Computed values

Compound, Space group, System, observed, Theory, Remark, Result
ordered In0.5Ga0.5Se, P-6m2, in the unit cell of InGaS2, -, HSE06@PBE, -, calculated minimum direct band gap 1.662 eV
SbAsNb2O8, P1, -, -, LDA, -, formation energy per atom -2.36 eV/atom
In3AuP4, Pmmm, -, -, PBEsol, -, cell volume per atom 20.3 Å³/atom
TiO2(B), C2/m, -, "band gap = 3.0 eV (TiO2 (B), n-type)", SCAN, -, calculated energy gap 3.14 eV
In3BN4, Pm, -, -, r2SCAN, -, density 6.570 g/cm³; average nearest-neighbor distance 1.864 Å; lattice constant a 5.331 Å; cell parameter along the b axis 3.378 Å; lattice parameter c 5.774 Å; β (conventional cell) 91.20 deg
Ge3Sn, P-3m1, +1.6% biaxial strain in the (0001) plane, -, PBE, without LO-TO splitting, highest Γ-point phonon frequency 259 cm^-1
SnGeO4, F-43m, on the lattice of TiGeO4, -, PBE, -, total (electronic + ionic) dielectric constant 10.7
novgorodovaite (CaCH2O3Cl), -, -, "b = 7.38 Å (single crystal, 297 K, single-crystal X-ray diffraction, on the paper's own axes)", r2SCAN, -, lattice constant a 9.808 Å; cell parameter along the b axis 7.330 Å; lattice parameter c 6.931 Å; density 2.430 g/cm³; average nearest-neighbor distance 1.414 Å; β (conventional cell) 131.0 deg
KCo4BiO7, Cmc2_1, -, -, r2SCAN, -, highest spin moment of any atom 2.620 μ_B
Hf5GaSn3, P6_3/mcm, -, -, MACE-MPA-0 (machine-learned potential), -, cell volume per atom 20.8 Å³/atom
B6N5P, Cm, -2.4% biaxial strain in the (001) plane, -, MACE-MPA-0 (machine-learned potential), -, cell volume per atom 6.7 Å³/atom
SnPbSSe, -, freestanding sheet, -, SCAN, -, calculated energy gap 1.05 eV
MgCd2ZnS4, R3m, -, -, SevenNet-0 (machine-learned potential), -, formation energy per atom -0.86 eV/atom
nickel orthotellurate (Ni3TeO6), R3, -, volume = 10.34 Å³/atom (diffraction), PBEsol, -, cell volume per atom 10.2 Å³/atom
VS2, Pa-3, -2% biaxial strain in the (001) plane, -, PBEsol, -, DOS within ~0.4 eV of EF 0.910 states/eV per atom; near-EF spin polarization 51.86 %; highest spin moment of any atom 1.386 μ_B; strain energy per atom 10.39 meV per atom; mean in-plane stress (negative in compression) -5.224 GPa
GeTiO4, Cmmm, -, -, PBEsol, doubtful, total (electronic + ionic) dielectric constant 65.3
rock-salt BaS, Fm-3m, -, "band gap = 3.81 eV (NaCl type, single crystal, 2 K, indirect, X conduction band to Gamma valence band)", WC, -, calculated energy gap 2.19 eV
ruthenium tetroxide (RuO4), C2/c, -, -, LDA, -, calculated energy gap 2.32 eV
Cs2AgLaCl6, Fm-3m, -, -, PBEsol, -, formation energy per atom -1.90 eV/atom
ordered AlAs0.75Sb0.25, R3m, pressure: 4 GPa, -, r2SCANh, -, calculated minimum direct band gap 1.801 eV
TiMoN2, P-3m1, -, -, SevenNet-l3i5 (machine-learned potential), -, bulk modulus B0 268 GPa
Al2B3N5, R3m, -, -, PBEsol, -, directional harmonic mean hole mass ⟨1/mh*⟩⁻¹ 1.017 m₀
thallium lead iodide (TlPbI3), Pm-3m, -, TlPbI3 (Cmcm): volume = 40.81 Å³/atom (diffraction), BLYP, -, cell volume per atom 55.2 Å³/atom
Nb4RuAlC2, P-3m1, -, -, PET-OMAD-S (machine-learned potential), -, cell volume per atom 13.9 Å³/atom
CsLaO2, P4mm, -, -, LDA, doubtful, lattice parameter c 4.339 Å
ordered MoS1.5Se0.5, -, freestanding sheet, -, PBE, doubtful, IP 5.54 eV
AuIn, P4/mmm, -, -, r2SCAN, without LO-TO splitting, highest Γ-point phonon frequency 86 cm^-1
Bi2Sb2SeTe5, Cm, "ε_[010] = +1.5%, uniaxial", -, PBE+D3(BJ), doubtful: the gap is so narrow that the bands may be crossed or inverted, calculated minimum direct band gap 0.103 eV
ordered W0.25Mo0.75S2, Pmm2, (010)-plane biaxial strain: +0.75%, -, rev-vdW-DF2, -, directional harmonic mean hole mass ⟨1/mh*⟩⁻¹ 0.720 m₀; strain energy per atom 1.541 meV per atom; mean in-plane stress (negative in compression) 2.032 GPa
CoFe, R-3m, -, CoFe (phase not stated): density = 8031 kg/m³, PBEsol, -, lattice constant a 2.489 Å; lattice parameter c 12.08 Å; density 8.822 g/cm³; average nearest-neighbor distance 2.474 Å; d_min(Co–any atom) 2.474 Å
SnTiC2, R-3m, -, -, PBEsol, -, DOS within ~0.2 eV of EF 0.212 states/eV per atom; average Fermi velocity 5.123 10⁵ m/s
Mo2SSe2Te, Cm, pressure: 1 GPa, -, PBE+D3(BJ), -, longest Mo bond length in the first coordination shell 2.700 Å; volume change -1.863 %